DFT results

revPBE0 gives RaBi2O6 [P-31m] a theoretical direct band gap of 3.437 eV. Experiment gives BN (hexagonal (h-BN), P63/mmc) a smallest direct gap of 6.45 eV (film, doped, 300 K, photocurrent excitation spectroscopy). DD-RSH-CAM gives hexagonal boron nitride (external pressure of 6 GPa) a theoretical direct band gap of 6.703 eV.